DFT results

Crystal, Symmetry, Method, "Least direct gap in r2SCAN, from whose bands the model starts [eV]", measured
AsLiMg, "F-43m, #216", r²SCAN, 2.38, -
cubic perovskite BaH₃Li, -, r²SCAN, 3.18, -
AsKSn, "P6₃mc, #186", r²SCAN, 0.77, -
trigonal Bi₂Br₉Cs₃, -, r²SCAN, 2.80, optical gap 2.84 eV (spectroscopic ellipsometry)
FHHgO, "P2₁2₁2₁, #19", r²SCAN, 1.97, -
CeO₄Th, "P4/mmm, #123", r²SCAN, 2.06, -
Cd3(BO3)As, R3c, r²SCAN, 1.27, -
Cd₃Cl₂O₂, "P2₁/c, #14", r²SCAN, 1.99, -